At the DFT-PBE level, CsLiCdF4 (P4/mmm, tetragonal) (on the lattice of CsLiZnF4) shows a computed smallest direct gap of 4.327 eV.

According to GFN1-xTB (tight binding), an isolated sheet of MoSSe (-2% biaxial strain in its plane) has a computed smallest direct gap of 1.621 eV.

According to HSE06@PBE, Ga2PAs (Pmc21) (+1.2% uniaxial strain along [010]) has a computed smallest direct gap of 1.502 eV. Experimentally, GaP0.5As0.5 (alloy, F-43m) has a smallest direct gap of 2.04 eV (polycrystal, 1e+17 carriers per cm³, 300 K, electroreflectance).

At the PBE0 level, Ga2SeS (P3m1) (at 4.5 GPa) shows a computed smallest direct gap of 2.776 eV.

According to PBE0@PBE, LaLuO2S (P3m1, trigonal) (+0.75% biaxial strain in the (0001) plane) has a computed smallest direct gap of 4.987 eV.

According to PBE0, Sr4GeBr4 (P-43m) (on the lattice of Ca4GeBr4) has a computed smallest direct gap of 1.492 eV.

According to PBE0@PBE, InP (P6_3mc, hexagonal) (at 10 GPa) has a computed smallest direct gap of 2.844 eV. Experiment gives InP (P63mc) a band gap of 1.42 eV (nanostructure, 300 K, photoluminescence).

According to DFT (LDA), PbZnTe2 (I4/mcm) (remark: doubtful: the gap is so narrow that the bands may be crossed or inverted) has a computed smallest direct gap of 0.108 eV.

According to DFT-PBEsol, TiO2 (Pbcn, orthorhombic) (on the lattice of GeO2) has a computed smallest direct gap of 2.677 eV. As measured, unstrained TiO2 (anatase, I41/amd) has a smallest direct gap of 3.98 eV (experiment quoted from earlier work).

According to optB88-vdW, ordered Hf0.5Ti0.5O2 (Pmn2_1, orthorhombic) (at 10 GPa) has a computed smallest direct gap of 2.178 eV.

According to HSE06@PBE, ordered Al0.125In0.125Ga0.75As (I-42m, tetragonal) (-0.5% uniaxial strain along [100]) has a computed smallest direct gap of 1.461 eV.

According to DFT-PBEsol, ordered In0.5Ga0.25Al0.25As (Cm, monoclinic) (on the lattice of In2GaAlP4) has a computed smallest direct gap of 0.725 eV.

According to RPBE, Ba3SrNb2O9 (P6_3/mmc, hexagonal) (-2.25% biaxial strain in the (0001) plane) has a computed smallest direct gap of 3.601 eV.

At the PBE0@PBE level, SiZrO4 (P2_1/c, monoclinic) (at 3 GPa) shows a computed smallest direct gap of 5.554 eV.

According to HSE06@PBE, Cs3ZnCl5 (I4/mcm) (+1.5% uniaxial strain along [100], other dimensions held) has a computed smallest direct gap of 5.830 eV.

At the DFT-PBE level, ordered Mg0.5Cd0.5S (R-3m, rhombohedral) (+1.5% biaxial strain in the (0001) plane) shows a computed smallest direct gap of 1.456 eV.

At the DFT-PBE level, Sn3PO4F3 (R3, rhombohedral) (-0.8% uniaxial strain along [1-100]) shows a computed smallest direct gap of 3.985 eV. In the lab, unstrained Sn3PO4F3 (R3) shows a band gap of 4.31 eV (powder, 295 K, diffuse reflectance).

At the PBEsol+D3(BJ) level, AsI3 (R-3) (-0.8% uniaxial strain along [1-100]) shows a computed smallest direct gap of 2.166 eV.

According to PBE0, BiScS3 (R3c, rhombohedral) (at 0.5 GPa) has a computed smallest direct gap of 3.099 eV.

According to PBE0@PBE, ordered AlSe0.75S0.25 (P3m1, trigonal) has a computed smallest direct gap of 3.691 eV.

According to DFT (LDA), ordered MgS0.5Se0.5 (P3m1, trigonal) has a computed smallest direct gap of 2.497 eV.

At the RPBE level, La2ScAlO6 (Fm-3m) shows a computed smallest direct gap of 3.323 eV.

At the DFT-HSE06 level, PbFe2TiO6 (R3, rhombohedral) shows a computed smallest direct gap of 2.666 eV and a highest spin magnetic moment among all atomic sites of 4.123 μB.

According to GW (G0W0 from PBE), β-Mg3As2 (P-3m1) (+2% biaxial strain in the (10-10) plane, other dimensions held) has a computed smallest direct gap of 1.455 eV. Experiment gives unstrained Mg3As2 (cubic, Ia-3) a band gap of 2.6 eV.

According to mBJ, LiAuRe2O8 (I-4, tetragonal) has a computed smallest direct gap of 1.608 eV.

At the DFT-HSE06 level, ScAl2BN4 (P3m1, trigonal) (on the lattice of GaAl2BN4) shows a computed smallest direct gap of 3.495 eV.

At the DFT-PBEsol level, RbNa5S6 (Amm2) (-1.5% biaxial strain in the (010) plane) shows a computed smallest direct gap of 1.719 eV.

According to WC, ordered CdSe0.5Te0.5 (R3m, rhombohedral) (at 3 GPa) has a computed smallest direct gap of 0.189 eV.

At the SCAN level, MgZnO2 (Pmmn) shows a computed smallest direct gap of 2.622 eV. In experiments on MgZnO2 (alloy, P63mc), the band gap is 4.5 eV (film).

At the HSE06@PBE level, KNO3 (R3m) (+3% uniaxial strain along [1-100]) shows a computed smallest direct gap of 5.095 eV.

At the r2SCAN+D3(BJ) level, ordered SnS0.5Se1.5 (P-3m1, trigonal) shows a computed smallest direct gap of 1.304 eV.

At the HSE03 level, a sheet of Mo2SeS3 (-0.8% biaxial strain in its plane) shows a computed smallest direct gap of 2.215 eV.